formula; space group; case; observed; functional; remark; volume [Å³ per atom]
ZrCuSi₂; P4/nmm, no. 129; -; -; MS-B86bl; -; 15.4
RbCaSb; P4/nmm, no. 129; -; -; DFT-LDA; -; 37.6
Nb₈Ni₃Ru; C2/m, no. 12; biaxial ε∥ = -1%, (001) plane; -; HSE06 hybrid DFT; -; 15.4
Ga₅N₂As₂Sb; R3m, no. 160; biaxial ε∥ = -1%, (0001) plane; -; SevenNet-0 (machine-learned potential); -; 19.7
ordered PbS₀.₂Se₀.₈; I4/mmm, no. 139; -; -; SCAN; -; 28.5
Sn2Si3Ge3; Pm; -1% uniaxial strain along [001]; -; SevenNet-0 (machine-learned potential); -; 24.9
MnPt; P4/mmm; -; volume = 14.66 Å³/atom (diffraction); MACE-MPA-0 (machine-learned potential); -; 15.0
Fe₂MnPd; Cmmm, no. 65; -; -; PET-OMat-S (machine-learned potential); not the ground state; 12.8
Sr2OPo; P4/nmm; -; -; r2SCAN meta-GGA; -; 28.2
MoN (molybdenum mononitride); P6₃/mmc, no. 194; biaxial ε∥ = +1.2%, (101̄0) plane; unstrained MoN (P63mc): volume = 10.01 Å³/atom (diffraction); DFT (PBEsol); -; 10.0
orthorhombic antimony selenide; Pnma, no. 62; biaxial ε∥ = -1%, (010) plane; unstrained Sb2Se3 (Pnma): volume = 27.09 Å³/atom (diffraction); SevenNet-0+D3(BJ) (machine-learned potential); -; 25.8
monoclinic nickel diphosphide; C2/c, no. 15; biaxial ε∥ = +1.5%, (010) plane; unstrained NiP2 (C2/c): volume = 14.59 Å³/atom (diffraction); GAM; -; 15.2
zinc-blende Si₀.₅Ge₀.₅; -; biaxial ε∥ = +2.4%, (110) plane; -; Tersoff (force field); -; 22.0
Ba3CaMg2; P4/mmm; -; -; DFT (PBEsol); -; 42.9
KNaLiAs; R3m; -; -; DFT-LDA; -; 26.0
BaCu₂; Fd3̄m, no. 227; -; -; PET-OMAD-S (machine-learned potential); -; 19.9